Calculated properties

r2SCAN predicts that a Mn atom occupying a Rh lattice site (Mn_Rh) in Zr₃Rh₂PdAl₃ in No. 157 (1-in-6 replacement) has a unit-cell edge length a of 7.207 Å, a c-axis lattice parameter of 3.433 Å, an average nearest-neighbor distance at the 9-coordinate dopant site of 2.699 Å and a relative change in volume per atom of -0.853 %.
r2SCAN predicts that V₂MoGe₂ in No. 127 has a D(E) averaged from about 0.4 eV below to about 0.4 eV above EF of 0.832 states/eV per atom, a GH of 95.02 GPa, an E_Hill of 244.7 GPa, an elastic stiffness coefficient c11 of 319.9 GPa, an elastic stiffness coefficient c12 of 182.3 GPa and an elastic stiffness coefficient c13 of 123.4 GPa.
TM gives the (001) surface of BaMgO2 in Pnma (18.0 Å film) an ionisation energy of 4.84 eV.
HSE06 predicts that the (11-20) surface of Eu2PI in R-3m (6.4 Å film) (remark: doubtful) has an electron affinity χ of 2.42 eV.
r2SCAN+D4 predicts that a neutral Cl vacancy (V_Cl) in MgAgCl₃ in No. 148 (40-atom supercell, elemental reference states) has a defect formation enthalpy ΔHf of 3.78 eV.
HSE12 predicts that a (100) slab of germanium(IV) oxide in No. 62 (4.8 Å thin film) has an electron affinity χ of 3.80 eV.
r2SCAN predicts that a (101̄0) slab of La₃Sb₂S in No. 164 (15.3 Å thin film) has an avg. NN distance rNN of 3.029 Å, a slab thickness d between the centres of the outermost atoms of 14.27 Å and a min. internuclear distance of 2.769 Å.
MACE-MPA-0 (machine-learned potential) gives Hf3TiIn in Cmcm a mean atomic volume of 21.2 Å^3/atom.
HISS gives the (110) surface of YScAuAg in F-43m (4.9 Å film) a computed band-gap energy of 0.00 eV.
r2SCAN predicts that a (001) slab of ScCuSSe in No. 12 (11.7 Å thin film) has a surface energy per unit area of 0.31 J m-2.
SOGGA predicts that NbCo₆Al₅ in No. 65 has a D(E) averaged from about 0.4 eV below to about 0.4 eV above EF of 0.580 states/eV per atom, a spin polarization near the Fermi level of 21.82 % and a largest single-site spin moment (m_max) of 0.392 μ_B.
r2SCAN+D3(BJ) gives a (100) slab of CaRh₂GaSi in No. 107 (4.1 Å thin film) a D(E) averaged from about 0.2 eV below to about 0.2 eV above EF of 0.713 states/eV per atom.
HSE06 gives a (112̄0) slab of La₂Zr₃Zn₂ in No. 160 (10.2 Å thin film) (remark: doubtful: it includes the strain energy of another functional's geometry) a surface energy per unit area of 1.23 J m-2.
SG4 gives Mg₅Zr₃Ta in No. 44 a D(E) averaged from about 0.4 eV below to about 0.4 eV above EF of 0.710 states/eV per atom and an energy relative to the composition-weighted average of Mg₅Zr₄ and Mg₅Ta₄ in their I4/mmm forms of 11.53 meV/atom.
LDA predicts that a (001) film of ZrO2 (about 8 Å thick, with S for the outermost O) has an ionisation energy of 6.85 eV.
rev-vdW-DF2 gives a slab model of the (100) surface of Hf₂Co₂In (roughly 7 angstroms thick, using the ordered phase's crystallographic axes) a D(E) averaged from about 0.2 eV below to about 0.2 eV above EF of 0.801 states/eV per atom.
r2SCAN+SOC gives a Ga atom occupying a B lattice site (Ga_B) in SrIr₂B₂ in No. 70 (1-in-12 replacement) (remark: doubtful: it includes the strain energy of another functional's geometry) a substitutional energy of 0.93 eV.
vdW-DF-cx gives a 2D sheet of Pd₂S₃ in No. 59 (2-layer slab) a cleavage energy of 0.33 J m-2.
HSE06 gives FeZn₂ in No. 141 (remark: doubtful: it includes the strain energy of another functional's geometry) an E_f of 0.04 eV atom⁻¹.
r2SCAN+rVV10 gives SrBi2O4 in C2/m a unit-cell edge length a of 19.22 Å, a unit cell dimension b of 4.328 Å and a c-axis lattice parameter of 5.990 Å. Experimentally, it has a = 19.301, b = 4.356, c = 6.105 Å (X-ray powder diffraction, on the paper's own axes).
r2SCAN+rVV10 predicts that a (110) slab of V₂WFe in No. 225 (10.4 Å thin film) (remark: doubtful: the reference from which the result counts may be unsound) has a surface energy per unit area of 2.83 J m-2.
PBEsol gives Sc2PdCuAl4 in Amm2 a D(E) averaged from about 0.4 eV below to about 0.4 eV above EF of 0.370 states/eV per atom.
LDA gives a (100) slab of UCu₂Si₂ in No. 139 (3.9 Å thin film) a net magnetic moment μ of 0.55 μB per atom.
OFR2 predicts that Mg₃Y₂Lu₂Co₂ in No. 10 has a D(E) averaged from about 0.4 eV below to about 0.4 eV above EF of 0.868 states/eV per atom.